First-principles data

monoclinic Y₂CuAl₃ in Cm, (010) surface plane, thickness t = 4.4 Å / r2SCAN+SOC / electron work function: 4.0 eV
tetragonal Cu₂InAlTe₄ in I4̄, Hg dopant on an In site (Hg_In), 1 of 5 replaced / DFT (PBEsol) / calculated largest Eg near the Fermi energy: 0.529 eV / calculated HOMO-LUMO gap: 0.000 eV
Rh2Ni2AsP in P4mm, neutral Rh-on-As antisite, 24-atom cell / PBEsol+DMFT / largest long-lived d-shell local moment in the paramagnetic state: 0.538 μ_B / largest instantaneous d-electron local moment: 1.347 μ_B
tetragonal V₃Cr₂ in I4/mmm, (001) surface plane, thickness t = 14.5 Å / optB86b-vdW (remark: doubtful: it includes the strain energy of another functional's geometry) / surface energy γ: 3.0 J/m2
MgRuCoSi in F-43m, neutral Ru-on-Co antisite, 32-atom cell / r2SCAN meta-GGA / near-Fermi-level density of states (DOS, window half-width ≈ 0.4 eV): 0.593 states/eV per atom
tetragonal Pt₂Si, Rh dopant on a Si site (Rh_Si), 1 of 8 replaced / r2SCAN meta-GGA / near-Fermi-level density of states (DOS, window half-width ≈ 0.4 eV): 0.429 states/eV per atom
tetragonal Rb₂SrSnTe₄ in I4̄2m / PBEsol+D3(BJ) (remark: doubtful: it includes the strain energy of another functional's geometry) / formation energy from the elements: -1.0 eV atom⁻¹
monoclinic Sr₂Au₂Sb in C2/m, neutral interstitial Au (Auᵢ), 30-atom supercell, referenced to the pure elements / HSE06 hybrid DFT (remark: doubtful: it includes the strain energy of another functional's geometry) / ΔEf: 0.6 eV
Co4AgSe8 in F-43m / HSE12 / calculated band gap: 0.0 eV
cubic MgS₂ in Pa3̄, (001) surface plane, thickness t = 12.1 Å / HSE06 hybrid DFT / surface energy γ: 0.4 J/m2
BiGaO3 in Cm / HSE06 hybrid DFT / calculated band gap: 3.4 eV
Pb3CdSSe3 in Imm2 / rVV10 / formation energy from the elements: -0.5 eV atom⁻¹
orthorhombic Mg₂GeO₄ in Pbam, (010) surface plane, thickness t = 9.0 Å / HSE06 hybrid DFT / surface energy γ: 1.3 J/m2
NiV2O6 in Amm2, (010) surface, 10.7 Å film / HSE06 hybrid DFT / calculated band gap: 2.7 eV
orthorhombic MgNiSi in Pnma / DFT-LDA / near-Fermi-level density of states (DOS, window half-width ≈ 0.4 eV): 0.370 states/eV per atom
TaW3Mo2 in P4/mmm / MACE-MPA-0 (machine-learned potential) / Hill shear modulus: 131.7 GPa / VRH Young's modulus: 349.2 GPa / elastic tensor component C11: 562.4 GPa / elastic tensor component C12: 212.4 GPa / elastic tensor component C13: 225.1 GPa / elastic tensor component C33: 565.6 GPa
monoclinic MgSbSe₂Br in C2/m, (110) surface plane, thickness t = 11.3 Å / HSE06 hybrid DFT / surface energy γ: 0.2 J/m2
rhombohedral ZnSe in R3m / Stillinger-Weber (force field) / volume per atom: 23 Å³/atom [expt.: ZnSe (F-43m): volume 22.55 Å³/atom (diffraction)]
Ba2H3I in P-3m1 / DFT (PBEsol) / calculated lowest direct bandgap: 2.490 eV
Ga4AlN4P in Imm2, neutral N-on-P antisite, 50-atom cell / HSE06 hybrid DFT / near-Fermi-level density of states (DOS, window half-width ≈ 0.4 eV): 0.003 states/eV per atom
BaMg2Te2S in Imm2 / LDA (VWN) / calculated band gap: 0.9 eV
trigonal Al₂GaB₃N₆ in P31m / PET-OMat-S (machine-learned potential) / bulk modulus K: 236 GPa
In5Ga2P6As in R3m, Cd substituting for Ga (next to 4 P), 1 in 6 / DFT (PBEsol) (remark: doubtful: it relaxed to a cell whose proportions differ from the given one's by over 8%) / calculated HOMO-LUMO gap: 0.000 eV
Ba2IrCuO6 in Fm-3m / DFT-LDA / near-Fermi-level density of states (DOS, window half-width ≈ 0.4 eV): 0.928 states/eV per atom / spin polarization near the Fermi level: -0.38 % / highest spin magnetic moment among all atomic sites: 0.092 μ_B
rhombohedral Zr₃N₄ in R3̄m / HISS / calculated band gap: 2.4 eV [expt.: Zr3N4 (cubic Th3P4 type, I-43d): band gap 1.6 eV (direct; spectroscopy combined with theory, soft X-ray spectroscopy)]
tetragonal Na₂Fe₂OSe₂ in I4/mmm, (100) surface plane, thickness t = 4.0 Å / DFT (PBEsol) / electron work function: 3.5 eV
zinc molybdate (ZnMoO4), substitutional B impurity at the Zn site in a sheet, substitution level 1/6 / r2SCAN meta-GGA (remark: doubtful) / CBM depth below vacuum: 4.9 eV
tetragonal TiMo₂Ga₂ in P4/mbm / MACE-MPA-0 (machine-learned potential) / elastic tensor component C44: 115.5 GPa / VRH Poisson's ratio: 0.314 / vL (polycrystal): 6.115 km s⁻¹ / polycrystalline shear wave velocity: 3.183 km s⁻¹ / Debye temperature from elastic constants: 426.3 K
orthorhombic MgCN₂ in Pnma, S dopant on a N site (S_N) (site 2 of 2), 1 of 16 replaced / r2SCAN meta-GGA / substitutional energy: 3.3 eV
Mg3ZrPd4 in P4/mmm, neutral Zr-on-Pd antisite (8-fold site), 32-atom cell / r2SCAN meta-GGA / near-Fermi-level density of states (DOS, window half-width ≈ 0.4 eV): 0.528 states/eV per atom
monoclinic InGaS₂ in Cm, two-dimensional crystal, thickness of 2 layers / HSE06+D3 / calculated band gap: 2.7 eV
Hf5Ge3 in P63/mcm, Pb substituting for Hf (8-fold site), 1 in 20 / MS1 / near-Fermi-level density of states (DOS, window half-width ≈ 0.4 eV): 0.512 states/eV per atom